* PdSeS (space group P-1): HSE06 calculated VBM–CBM gap 1.1 eV [measured: PdSeS (alloy, Pbca): band gap = 0.65 eV]
* silver iron sulfide (space group I-42d): r²SCAN calculated VBM–CBM gap 0.8 eV [measured: AgFeS2 (I-42d): band gap = 0.88 eV (nanostructure, optical measurements on nanowire ensembles)]
* TlSrPbTaO6 (space group P21): HSE06 calculated VBM–CBM gap 3.1 eV
* NiReF6 (space group I4/m): r2SCAN+U calculated VBM–CBM gap 2.6 eV
* Au3P3H4 (space group C2/c): r²SCAN calculated VBM–CBM gap 2.4 eV
* Bi6Cd3Te2Cl8 (space group C2/m): r2SCAN+rVV10 calculated VBM–CBM gap 1.0 eV
* nickel tellurite (space group Pnma): r2SCAN+rVV10 calculated VBM–CBM gap 2.2 eV
* Li2Mg(CO3)2 (space group P-1): HSE06 calculated VBM–CBM gap 7.2 eV
* NaPS3 (space group P2_1/m): PBE calculated VBM–CBM gap 1.9 eV
* InPaF6 (space group Cmme): HSE06 calculated VBM–CBM gap 2.7 eV
* Tl2PtF6 (space group P-3m1), start: r²SCAN: GW (G0W0@r2SCAN) calculated VBM–CBM gap 5.2 eV
* MgTiO2(OH)2 (space group P2_1/c): r2SCAN+D3 calculated VBM–CBM gap 2.9 eV
* Th3Pt3Sb4 (space group I-43d): r2SCAN+rVV10 calculated VBM–CBM gap 1.1 eV
* Ba2HoTaO6 (space group I4/m): HSE06 (remark: 4f levels left out) calculated VBM–CBM gap 5.1 eV
* AlNbSe4Br4 (space group P-1): HSE06 calculated VBM–CBM gap 0.5 eV
* CsAuSb (space group C2/m): HSE06 calculated VBM–CBM gap 0.4 eV
* simple cubic phosphorus: PBE calculated VBM–CBM gap 0.0 eV [measured: P (black phosphorus (orthorhombic), Cmce): band gap = 0.33 eV (4.4 K, scanning tunneling spectroscopy)]
* RbNd2CuS4 (space group Cmcm): HSE06 (remark: 4f levels left out) calculated VBM–CBM gap 1.8 eV
* LaAcBiI5 (space group C2/m): r2SCAN+rVV10 calculated VBM–CBM gap 1.0 eV
* BaYCuS3 (space group Cmcm): HSE06 calculated VBM–CBM gap 2.1 eV
* silver tetrachloroaluminate (space group P-42c): HSE06 calculated VBM–CBM gap 5.1 eV
* RbNaIn2Te4 (space group P4/nbm): HSE06 calculated VBM–CBM gap 1.5 eV
* K2VO(O2)2F (space group Pnma), start: HSE06: GW (G0W0@HSE06) calculated VBM–CBM gap 6.6 eV
* Rb2Ge2O3 (space group R-3m): GW (G0W0@HSE06) calculated VBM–CBM gap 3.2 eV